| Formula | Space group | Theory | Remark | Volume [Å^3/atom] | observed |
|---|---|---|---|---|---|
| WSi3O8 | C222 | r2SCAN | - | 9.6 | - |
| VMo<sub>2</sub>CrN<sub>4</sub> | P3m1 | MACE-MPA-0 (machine-learned potential) | - | 9.3 | - |
| BaSrTl<sub>2</sub>I<sub>6</sub> | R3 | LDA | - | 44.8 | - |
| Cs<sub>2</sub>ZnSnTeSe<sub>3</sub> | Cm | PET-OMat-S (machine-learned potential) | - | 35.9 | - |
| TbAl<sub>2</sub>Si<sub>2</sub> | P-3m1 | PBEsol | - | 19.6 | volume = 20.00 Å³/atom (diffraction) |
| Hg<sub>2</sub>MgBe<sub>2</sub>Se<sub>3</sub>Te<sub>2</sub> | Cm | PET-OMat-S (machine-learned potential) | - | 26.3 | - |
| Lu<sub>3</sub>ScC<sub>2</sub>F<sub>4</sub> | Cm | HSE06 | - | 13.6 | - |
| Sb4As2S3 | C2/m | PBEsol | - | 24.8 | - |
| SbAs<sub>3</sub>Se<sub>8</sub> | Cm | r2SCAN+D3(BJ) | - | 25.5 | - |
| CaAg<sub>2</sub>Ga | R-3m | r2SCAN | - | 21.7 | - |
| Sc<sub>2</sub>PTe<sub>2</sub> | R-3m | rVV10 | - | 25.8 | - |
| Zr<sub>2</sub>TaNb<sub>3</sub>N<sub>2</sub> | Imma | PBEsol | - | 15.0 | - |
| FeCo<sub>8</sub>Ni<sub>3</sub> | P-31m | PET-OMat-S (machine-learned potential) | - | 10.9 | - |
| Ti<sub>2</sub>HfIr<sub>2</sub>CoGa<sub>2</sub> | P-4m2 | r2SCAN | - | 14.9 | - |
| Fe2Co3Ni3 | P-1 | r2SCAN | - | 11.0 | - |
| arsenopyrite-type FeAsSe | - | r2SCAN | - | 15.8 | - |
| RuZn<sub>4</sub>Cd<sub>2</sub> | I4/mmm | r2SCAN | - | 16.8 | - |
| Y<sub>3</sub>Ru<sub>2</sub>Au | P4/mmm | PBEsol | - | 20.0 | - |
| PdPt<sub>3</sub>Te<sub>3</sub>Se<sub>5</sub> | R3 | r2SCAN | - | 21.6 | - |
| FeSO4 | Pmn21 | PBEsol | not the ground state | 11.0 | FeSO4 (Pnma): volume = 11.81 Å³/atom (293 K, diffraction) |
| Ga<sub>2</sub>GeTe | I-42d | r2SCAN | - | 26.5 | - |
| GdSi | Pnma | SevenNet-l3i5 (machine-learned potential) | - | 22.3 | volume = 22.12 Å³/atom (diffraction) |
| Ca<sub>4</sub>PdPt<sub>3</sub>In<sub>2</sub> | P1 | r2SCAN | - | 22.7 | - |
| TaPtZn<sub>2</sub> | P4mm | PBEsol | - | 14.7 | - |